Compound & Symmetry & System & Theory & Remark & Result & measured \\
\hline
CdSe$_{3}$TeZn$_{3}$ & No. 160 & - & DFT-LDA & - & formation energy -0.5 eV/atom & - \\
TiPtNiZn & I-4m2 & - & DFT-LDA & - & average DOS within approximately ±0.2 eV of the Fermi level 0.658 states/eV per atom; mean magnitude of the group velocity on the Fermi surface 1.588 10⁵ m/s & - \\
Mg2NF & I41/amd & -2% biaxial strain in the (110) plane & DFT (PBEsol) & - & lowest zone-centre optic mode frequency (negative when imaginary) 115.2 cm^-1; mean κ$_{lat}$ (T = 300 K) 15.89 W m-1 K-1; κ$_{ph}$(300 K) perpendicular to the c axis 18.18 W m-1 K-1; κ$_{L}$ along the c axis at 300 K 11.33 W m-1 K-1; isotropic average of the lattice thermal conductivity tensor at 300 K in the absence of isotopic disorder 16.23 W m-1 K-1 & - \\
monoclinic Cu$_{2}$S$_{3}$Si & - & +1.8% shear, axes [010] and [100] & HSE06 hybrid DFT & without LO-TO splitting & maximum zone-center phonon frequency (no LO-TO splitting) 572 cm^-1 & - \\
HfO$_{8}$SiSn$_{2}$ & No. 65 & - & r2SCAN meta-GGA & - & harmonic mean of the directional hole effective masses 1.845 m0 & - \\
AlAu$_{2}$Ti & No. 225 & - & DFT-LDA & - & formation energy -0.5 eV/atom & - \\
CdMg$_{2}$Se$_{4}$Zn & No. 25 & - & PBEsol+U & - & electron band mass 0.14 m0 & - \\
K$_{2}$Pb$_{2}$Se$_{4}$Sr & No. 12 & - & r2SCAN meta-GGA & - & lowest zone-centre optic mode frequency (negative when imaginary) 31.31 cm^-1 & - \\
BP & No. 194 & - & r2SCAN+rVV10 & - & a-axis lattice constant 3.202 Å; length of lattice vector c 7.935 Å; crystallographic density D$_{x}$ 1.969 g/cm^3; ⟨d$_{NN}$⟩ 1.849 Å; average distance d$_{avg}$ from P to the 3 nearest atoms 1.849 Å & BP (cubic, F-43m): density 2.9 g/cm³ (298 K) \\
Al$_{4}$W$_{3}$ & No. 139 & - & HSE06 hybrid DFT & - & average DOS within approximately ±0.2 eV of the Fermi level 0.431 states/eV per atom & - \\
BN & No. 187 & uniaxial strain ∥ [0001]: +1.5%, transverse dimensions constant & rVV10 & without LO-TO splitting & maximum zone-center phonon frequency (no LO-TO splitting) 1328 cm^-1 & unstrained BN (hexagonal, P63/mmc): highest zone-centre phonon 1370 cm⁻¹ (Lorentz oscillator parameters from literature infrared data) \\
YNiInSi2 & I-4m2 & - & optB86b-vdW & - & volume per atom 18 Å^3/atom & - \\
Pb$_{4}$SSe$_{2}$Te & No. 99 & - & PET-MAD-S 1.6 (machine-learned potential) & without LO-TO splitting & maximum zone-center phonon frequency (no LO-TO splitting) 192 cm^-1 & - \\
CdHgSe$_{5}$Zn$_{3}$ & No. 44 & - & DFT (PBEsol) & - & harmonic mean of the directional hole effective masses 0.121 m0; polycrystalline shear modulus in the Voigt-Reuss-Hill approximation 21.79 GPa; VRH-averaged elastic modulus E 58.23 GPa; Voigt-Reuss-Hill Poisson ratio ν$_{VRH}$ 0.336; v$_{L}$ (polycrystal) 3.808 km s⁻¹ & - \\
Al$_{3}$Mn$_{4}$Si & No. 123 & +2.25% isotropic strain within the (001) plane & DFT (PBEsol) & - & lowest zone-centre optic mode frequency (negative when imaginary) 125.5 cm^-1 & - \\
GePbTe$_{4}$ & No. 97 & +1% isotropic strain within the (001) plane & r2SCAN+SOC & - & average DOS within approximately ±0.2 eV of the Fermi level 0.127 states/eV per atom; energy difference ΔE with respect to the unstrained lattice 1.603 meV/atom; mean biaxial stress (tension positive) 0.828 GPa & - \\